Calculated properties

Crystal; Space group; System; Theory; Remark; Result; lab value
PbSnO3; P4mm; -; PBEsol; -; "lowest zone-center optical phonon frequency (negative if imaginary) -63.25 cm^-1; ⟨ε_∞⟩ 5.922; isotropically averaged refractive index n(λ → ∞) 2.433; birefringence n_∥ − n_⊥ relative to the optic axis -0.085"; -
orthorhombic perovskite potassium niobate; -; +4.5% shear strain between [001] and [010]; PBE; doubtful; lowest zone-center optical phonon frequency (negative if imaginary) -55.19 cm^-1; -
indium gallium phosphide InGa2P3; Imm2, No. 44; at 2 GPa; PBEsol; -; "lowest zone-center optical phonon frequency (negative if imaginary) 73.13 cm^-1; ⟨ε_∞⟩ 10.72; isotropically averaged refractive index n(λ → ∞) 3.274"; -
epsilon-InSe; P-6m2; -; r2SCAN+rVV10; -; lowest zone-center optical phonon frequency (negative if imaginary) 17.94 cm^-1; -
indium silver oxide InAgO; P4/mmm, No. 123; -; WC; -; lowest zone-center optical phonon frequency (negative if imaginary) -66.88 cm^-1; -
MgHfO3 (magnesium hafnate); Pm-3m, No. 221; -; r2SCAN; -; lowest zone-center optical phonon frequency (negative if imaginary) -262.2 cm^-1; -
sodium scandium iron oxide NaScFe2O4; P4/mmm, No. 123; -; PET-OMat-S (machine-learned potential); -; lowest zone-center optical phonon frequency (negative if imaginary) -168.1 cm^-1; -
SnGeSe4; I-4; -0.75% biaxial strain in the (001) plane; PBE; -; "lowest zone-center optical phonon frequency (negative if imaginary) 40.58 cm^-1; ⟨ε_∞⟩ 7.081; isotropically averaged refractive index n(λ → ∞) 2.661"; -
Li-Au-Ga compound Li2AuGa; F-43m, No. 216; -; optB88-vdW; -; lowest zone-center optical phonon frequency (negative if imaginary) 127.2 cm^-1; -
lithium mercury phosphide LiHgP; F-43m, No. 216; +3% biaxial strain in the (111) plane; PET-MAD-S 1.6+D3(BJ) (machine-learned potential); -; lowest zone-center optical phonon frequency (negative if imaginary) 123.3 cm^-1; -
cobalt manganese telluride CoMn3Te4; P-3m1, No. 164; -; PET-OMat-S (machine-learned potential); not the ground state; lowest zone-center optical phonon frequency (negative if imaginary) 60.68 cm^-1; -
LaSb2FeO6; R3, No. 146; -; PET-OMat-S (machine-learned potential); doubtful: it relaxed to a cell whose proportions differ from the given one's by over 8%; lowest zone-center optical phonon frequency (negative if imaginary) 41.27 cm^-1; -
GeSiS4; I-4; -; PET-OMat-S (machine-learned potential); -; lowest zone-center optical phonon frequency (negative if imaginary) 95.72 cm^-1; -
WO3; P-421m; +1% uniaxial strain along [110]; PBEsol; -; lowest zone-center optical phonon frequency (negative if imaginary) 30.03 cm^-1; -
ZnGe2SnO5; P3m1, No. 156; -; r2SCAN+rVV10; -; lowest zone-center optical phonon frequency (negative if imaginary) 16.23 cm^-1; -
Na3NbO8; I-42m; -; PBEsol; -; "lowest zone-center optical phonon frequency (negative if imaginary) -53.58 cm^-1; ⟨ε_∞⟩ 2.885; isotropically averaged refractive index n(λ → ∞) 1.698; birefringence n_∥ − n_⊥ relative to the optic axis 0.036"; -
SiGe; P3m1, No. 156; +3.6% biaxial strain in the (0001) plane; LDA; -; lowest zone-center optical phonon frequency (negative if imaginary) 64.47 cm^-1; -
cadmium mercury selenide CdHgSe2; P3m1, No. 156; -1.5% uniaxial strain along [1-100]; PET-OMat-S (machine-learned potential); -; lowest zone-center optical phonon frequency (negative if imaginary) 28.11 cm^-1; -
GeSi2; Imm2, No. 44; +1.6% biaxial strain in the (001) plane, other dimensions held; PET-OMAD-S (machine-learned potential); -; lowest zone-center optical phonon frequency (negative if imaginary) 101.3 cm^-1; -
TiNiAl; P3m1; -; PBE; -; lowest zone-center optical phonon frequency (negative if imaginary) 100.7 cm^-1; -
magnesium zirconium oxide Mg2ZrO4; Fd-3m, No. 227; -; r2SCAN; -; lowest zone-center optical phonon frequency (negative if imaginary) 163.3 cm^-1; -
gallium aluminum nitride GaAlN2; P3m1, No. 156; -; PBEsol; -; "lowest zone-center optical phonon frequency (negative if imaginary) 181.0 cm^-1; ⟨ε_∞⟩ 5.153; isotropically averaged refractive index n(λ → ∞) 2.270; birefringence n_∥ − n_⊥ relative to the optic axis 0.040"; Al0.5Ga0.5N (alloy, P63mc): electronic permittivity 4.4 (film, in the basal plane, infrared ellipsometry)
Pb4SSe3; P4/mmm; -; r2SCAN; -; lowest zone-center optical phonon frequency (negative if imaginary) -44.38 cm^-1; -
MgCuO2; P-6m2; -; LDA; doubtful; lowest zone-center optical phonon frequency (negative if imaginary) 235.2 cm^-1; -
Bi2FeAlO6; R3; -; PET-OMat-S (machine-learned potential); not the ground state; lowest zone-center optical phonon frequency (negative if imaginary) 82.80 cm^-1; -
double perovskite CaBa2TeO6; -; at 3 GPa; PBE; -; "lowest zone-center optical phonon frequency (negative if imaginary) -55.06 cm^-1; ⟨ε_∞⟩ 3.978"; -
Hf4MoN5; R-3m; -; MACE-MPA-0 (machine-learned potential); -; lowest zone-center optical phonon frequency (negative if imaginary) 70.67 cm^-1; -
K2TaNbO6; P4/mmm; +4.5% uniaxial strain along [100]; LDA; doubtful; lowest zone-center optical phonon frequency (negative if imaginary) -328.6 cm^-1; -
wurtzite zinc oxide; -; -; LDA; -; lowest zone-center optical phonon frequency (negative if imaginary) 90.16 cm^-1; -
L10 FeNi; P4/mmm, No. 123; -3% biaxial strain in the (001) plane; PET-OMat-S (machine-learned potential); -; lowest zone-center optical phonon frequency (negative if imaginary) 215.3 cm^-1; -
B2NP; Cmm2, No. 35; at 1.5 GPa; PET-OMAD-S+D3(BJ) (machine-learned potential); -; lowest zone-center optical phonon frequency (negative if imaginary) -71.44 cm^-1; -
ScTaO4 (scandium tantalate); P-4m2, No. 115; -; PBEsol; -; lowest zone-center optical phonon frequency (negative if imaginary) -128.7 cm^-1; -